compound, symmetry, case, method, remark, result, observed
Y₅PdAl₄, P4/mmm, -, PET-MAD-S 1.6 (machine-learned potential), without LO-TO splitting, highest optical phonon frequency at Γ 242 cm-1, -
Fe3Ir8, C2/m, "(100) surface, 4.1 Å film", HSE06, -, total magnetic moment per atom 1.22 μB/atom, -
Ta₄Cu₃, P6/mmm, "neutral Cu-site vacancy, 28-atom host supercell", r²SCAN, -, electronic density of states near the Fermi level (within about 0.4 eV) 0.799 states/eV per atom, -
(101) ScCuOS surface, P4/nmm, 13.2 Å thick film, HISS, -, calculated Eg^dir 3.051 eV, -
Ca2RuH6, Fm-3m, "(111) surface, 4.1 Å film", evGW0@r2SCAN, doubtful, calculated energy gap 4.63 eV, -
caesium lead iodide (CsPbI₃), Cmcm, "(110) slab, 9.0 Å thick film", HSE12s, doubtful: it includes the strain energy of another functional's geometry, specific surface energy 0.11 J/m^2, -
La₂MoO₆, I4₁/acd, "substitutional Cu impurity at the Mo site, 1 of 4 replaced", r2SCAN+rVV10, -, calculated largest energy gap near the Fermi level 1.857 eV; calculated energy of the lowest unoccupied state relative to the highest occupied state 0.023 eV, "La2MoO6 (I41/acd): optical gap 3.65 eV (at an unstated temperature, by reflection spectroscopy, on a powder)"
TiPtO₄, I4₁md, -, SevenNet-0 (machine-learned potential), -, single-crystal elastic constant C44 68.85 GPa; Hill-averaged Poisson ratio 0.365; aggregate compressional wave velocity VP 6.144 km/s; polycrystalline shear wave velocity 2.836 km/s; ΘD (elastic) 425.5 K, -
Au₂Ga₂Sb, P6₃/mmc, -, LDA, -, electronic density of states near the Fermi level (within about 0.2 eV) 0.332 states/eV per atom, -
CsRbSc₂S₄, Pm, -, HSE06, -, volumetric mass density 3.596 g/cm³; nearest-neighbor distance averaged over all atoms 2.788 Å; mean Cs–neighbor distance (13 nearest neighbors) 3.643 Å; mean Rb–neighbor distance (13 nearest neighbors) 3.633 Å, -
(110) Hf₄Zr₃Ti surface, Pmn2₁, 10.6 Å thick film, r²SCAN, -, electronic density of states near the Fermi level (within about 0.2 eV) 1.279 states/eV per atom, -
CsRbCaCl₄, -, "film with its surfaces parallel to the (100) planes, slab thickness of about 8 Å", PBEsol, -, electron affinity 1.40 eV, -
Mg₂CrMn₃S₈, R-3m, "substitutional As impurity at the S site (next to 1 Mg and 3 Mn), 1 of 16 replaced", PBEsol, -, substitutional energy 1.28 eV, -
CuHg₂AlTe₄, Pmn2₁, -, LDA, doubtful: it includes the strain energy of another functional's geometry, heat of formation -0.20 eV atom⁻¹, -
Zr₅TiZn₆, Cmmm, "neutral Zr-site vacancy (site 3 of 3), 36-atom host supercell", BEEF-vdW, -, electronic density of states near the Fermi level (within about 0.4 eV) 0.769 states/eV per atom, -
LiTlCl₄, C2/m, "2D slab, 3 ML", LDA, -, average electron effective mass 0.50 mₑ, -